{"formula": "SnLi₂Na₄O₅", "sg": "No. 107", "xc": "HSE06", "computed smallest valence-to-conduction band separation at the same k-point [eV]": 4.08}
{"formula": "monoclinic LiVO3", "sg": "C2/c", "xc": "HSE06", "computed smallest valence-to-conduction band separation at the same k-point [eV]": 4.78, "lab value": "band gap 3.1 eV (powder, 295 K, diffuse reflectance)"}
{"formula": "BiPO4", "sg": "I41/amd", "xc": "r²SCAN", "computed smallest valence-to-conduction band separation at the same k-point [eV]": 5.22}
{"formula": "cubic Sn₂K₂O₃", "xc": "HSE06", "computed smallest valence-to-conduction band separation at the same k-point [eV]": 1.89}
{"formula": "AlCsTe₂", "sg": "No. 15", "xc": "HSE06", "computed smallest valence-to-conduction band separation at the same k-point [eV]": 3.08}
{"formula": "Na3InCl6", "sg": "P21/c", "xc": "HSE06", "computed smallest valence-to-conduction band separation at the same k-point [eV]": 5.19}
{"formula": "InBeF₅", "sg": "No. 62", "xc": "r2SCAN+rVV10", "computed smallest valence-to-conduction band separation at the same k-point [eV]": 6.17}
{"formula": "MgNaGeSe₃", "sg": "No. 162", "xc": "HSE06", "computed smallest valence-to-conduction band separation at the same k-point [eV]": 2.98}